Computed values

Ni2CuAl5 (R3m)
functional: MACE-MPA-0 (machine-learned potential)
stiffness matrix element C44: 44.99 GPa
ν (Hill average): 0.339
polycrystalline longitudinal sound velocity: 5.744 km/s
v_t (polycrystal): 2.835 km/s
θ_D from the mean sound velocity: 393.3 K

TaSnSe2 (P63/mmc)
functional: DFT (PBEsol)
stiffness matrix element C44: 6.85 GPa
ν (Hill average): 0.336

Y2Si2O7 (P43212)
functional: SevenNet-0+D3(BJ) (machine-learned potential)
stiffness matrix element C44: 43.13 GPa
highest Γ-point phonon frequency of the simulation cell: 1003 cm⁻¹
ν (Hill average): 0.312
polycrystalline longitudinal sound velocity: 7.414 km/s
v_t (polycrystal): 3.873 km/s
θ_D from the mean sound velocity: 558.8 K
observed: Y2Si2O7 (C2/m): Poisson's ratio 0.32

Au3In4Sn2 (No. 119)
functional: DFT (PBEsol)
stiffness matrix element C44: 24.75 GPa
ν (Hill average): 0.367
polycrystalline longitudinal sound velocity: 3.185 km/s
v_t (polycrystal): 1.459 km/s
θ_D from the mean sound velocity: 170.2 K

Pb3Sn2S2Se3 (R3m)
functional: PET-MAD-S 1.6 (machine-learned potential)
stiffness matrix element C44: 38.73 GPa
ν (Hill average): 0.291
polycrystalline longitudinal sound velocity: 3.470 km/s
v_t (polycrystal): 1.884 km/s
θ_D from the mean sound velocity: 207.0 K

chalcopyrite cadmium silicon arsenide
functional: SevenNet-l3i5 (machine-learned potential)
stiffness matrix element C44: 26.37 GPa
ν (Hill average): 0.345
polycrystalline longitudinal sound velocity: 4.148 km/s
v_t (polycrystal): 2.015 km/s
θ_D from the mean sound velocity: 231.1 K

PbSnSSe (No. 160)
functional: DFT (PBEsol)
stiffness matrix element C44: 50.84 GPa
ν (Hill average): 0.264
polycrystalline longitudinal sound velocity: 3.791 km/s
v_t (polycrystal): 2.147 km/s
θ_D from the mean sound velocity: 239.9 K

Mg3Y3CuZn2 (P-62m)
functional: PET-OMat-S (machine-learned potential)
stiffness matrix element C44: 38.46 GPa
ν (Hill average): 0.334
polycrystalline longitudinal sound velocity: 4.362 km/s
v_t (polycrystal): 2.176 km/s
θ_D from the mean sound velocity: 258.4 K